DFT results

Q: What does EAM (force field) give for Ta4NiCo (I422) (ε_[001] = +1%, uniaxial) (remark: without LO-TO splitting)?
A: The maximum zone-center phonon frequency (no LO-TO splitting) is 295 cm^-1.

Task: estimate the r²SCAN+rVV10 result for ordered Sn0.25Ge0.75S (Pm) (remark: without LO-TO splitting).
Answer: maximum zone-center phonon frequency (no LO-TO splitting) 328 cm^-1

In the lab, unstrained TaPd2 (Immm) shows a volume of 15.36 Å³/atom (diffraction).
Q: What does DFT-r2SCAN give for TaPd2 (Immm) (ε_[001] = -2.25%, uniaxial)?
A: The volume is 15 Å^3/atom.

Q: What does rVV10 give for Ge2S3Se (Pm) (-1% biaxial strain in the (100) plane) (remark: without LO-TO splitting)?
A: The maximum zone-center phonon frequency (no LO-TO splitting) is 346 cm^-1.

Q: What does DD-PBE0 give for orthorhombic calcium dihydride?
A: The calculated band gap Eg is 4.6 eV.

Q: What does DFT-PBEsol give for Ru3CdAl4 (Pmmm)?
A: The volume is 14 Å^3/atom.

Task: estimate the MEAM (force field) result for MoPd4 (I4/m) (biaxially strained by +2% in the (001) plane) (remark: without LO-TO splitting).
Answer: maximum zone-center phonon frequency (no LO-TO splitting) 214 cm^-1

Task: estimate the PET-OMat-S (machine-learned potential) result for Mo2Ru2CN (Pm).
Answer: bulk modulus B0 283 GPa

Task: estimate the HISS result for Nb2Ti3Ir (R-3m) (remark: without LO-TO splitting).
Answer: maximum zone-center phonon frequency (no LO-TO splitting) 453 cm^-1

Task: estimate the DFT-HSE06 result for ε-titanium(II) oxide.
Answer: electronic density of states near the Fermi level (within about 0.2 eV) 0.060 states/eV per atom

Task: estimate the optPBE-vdW result for boron monoselenide (BSe) (P6_3mc).
Answer: electronic density of states near the Fermi level (within about 0.2 eV) 0.380 states/eV per atom, mean Fermi speed 6.126 10⁵ m/s and total-energy difference E − E_R-3m 910.2 meV per atom

Task: estimate the OFR2 result for Pt5PdGe2Si (Amm2).
Answer: electronic density of states near the Fermi level (within about 0.2 eV) 0.223 states/eV per atom

Task: estimate the DFT (LDA) result for Mo2Al (P-3m1).
Answer: minimum optical phonon frequency ω_min at the Γ point (imaginary modes negative) 189.5 cm^-1

Task: estimate the AM05 result for Ba2ZnSeO6 (Fm-3m) (remark: without LO-TO splitting).
Answer: maximum zone-center phonon frequency (no LO-TO splitting) 616 cm^-1

Task: estimate the DFT-r2SCAN result for tungsten hemicarbide (W2C) (R-3m).
Answer: ρλ perpendicular to the c-axis 7.769 10⁻¹⁶ Ω m² and out-of-plane (c-axis) ρλ product 10.62 10⁻¹⁶ Ω m²

Task: estimate the DFT-HSE06 result for TaNbGe (Fmmm).
Answer: volume 17 Å^3/atom